BaZnOTe (space group Cmcm)
functional: DFT-HSE06
net magnetic moment: 0.00 μB per atom

As1 Mn2 Na1 Te1 (space group No. 99)
functional: DFT-r2SCAN
formation energy: -0.65 eV per atom

beta-MgAgSb (space group No. 129)
functional: DFT-r2SCAN
formation energy: -0.24 eV per atom

Hf1 Pd1 Zr1 (space group No. 129)
functional: DFT-r2SCAN
density: 10.61 g/cm³
energy above competing phases: 0 meV/atom
cohesive energy: 5.89 eV/atom
states at Fermi level: 0.60 per eV per atom

MgTaS3 (space group Cmcm)
functional: DFT-PBE
density: 5.68 g/cm³
energy above competing phases: 228 meV/atom
cohesive energy: 4.75 eV/atom
states at Fermi level: 0.29 per eV per atom

Cr1 Mn1 (space group No. 221)
functional: DFT-PBE
bulk modulus: 243 GPa

CdGeP2 chalcopyrite
functional: DFT-r2SCAN
net magnetic moment: 0.00 μB per atom

CsOH·4H2O (space group No. 1)
functional: r²SCAN+rVV10
net magnetic moment: 0.00 μB per atom

As3 Ce1 La2 (space group No. 139)
functional: DFT-r2SCAN
density: 6.07 g/cm³
energy above competing phases: 2 meV/atom
cohesive energy: 5.21 eV/atom
states at Fermi level: 0.39 per eV per atom

Au1 Bi3 Gd4 (space group No. 221)
functional: DFT-r2SCAN
density: 9.63 g/cm³
energy above competing phases: 115 meV/atom
cohesive energy: 4.22 eV/atom
states at Fermi level: 0.26 per eV per atom

Mn4SiTe2 (space group I4/mmm)
functional: r²SCAN+rVV10
density: 5.17 g/cm³
cohesive energy: 3.75 eV/atom

K2SrCdSb2 (space group Pmc21)
functional: DFT-r2SCAN
formation energy: -0.79 eV per atom

LiYF4 (space group I41/a), species: H2O
functional: DFT-r2SCAN
energy given off on taking up H2O: 0.64 eV per molecule
mass that the first step takes up as H2O: 0.0 %

Au5 Pd4 Sn3 (space group No. 123), spin-restricted
functional: DFT-r2SCAN
bulk modulus: 137 GPa

Mn1 O4 U1 (space group No. 166)
functional: r²SCAN+rVV10
formation energy: -2.88 eV per atom

ScOBr (space group Pmmn)
functional: r²SCAN+rVV10
volume: 20.1 Å³ per atom
measured: volume 20.36 Å³/atom (293 K, diffraction)

Hf1 Mn1 O5 Ti1 (space group No. 36)
functional: DFT-PBE
theoretical band gap: 1.05 eV

KNaPt2Te4 (space group Cm)
functional: DFT-PBE
net magnetic moment: 0.00 μB per atom

BaCdSiSe4 (space group Ama2)
functional: r²SCAN+rVV10
volume: 29.1 Å³ per atom

alpha-GaAsO4 (space group No. 152)
functional: DFT-PBE
density: 3.94 g/cm³
energy above competing phases: -82 meV/atom
cohesive energy: 4.49 eV/atom
measured: density 4.2 g/cm³ (hexagonal)

Cl6 Cs1 W1 (space group No. 15)
functional: r²SCAN+U+rVV10
density: 3.95 g/cm³
energy above competing phases: -8 meV/atom
measured: density 3.82 g/cm³ (single crystal)

Ca3 Cl2 Si1 (space group No. 71)
functional: a learned potential, on a structure that the potential relaxed and DFT didn't
volume by a learned potential, on a structure that it relaxed and DFT didn't: 26.49 Å³ per atom
formation energy by a learned potential, on a structure that it relaxed and DFT didn't: -1.548 eV per atom
energy above rivals by a learned potential, on a structure that it relaxed and DFT didn't: 81 meV per atom

Rh2 Ru4 Sb3 Ti3 (space group No. 164)
functional: DFT-r2SCAN
largest atomic moment: 0.72 μB
magnetisation: 0.31 T
size of the spin polarisation at Fermi level: 93 %
lead of parallel spins over the best other order: 17 meV per magnetic atom

Co1 Cs1 F5 (space group No. 83)
functional: r²SCAN+U
remark: the magnetic order is undecided
net magnetic moment: 0.00 μB per atom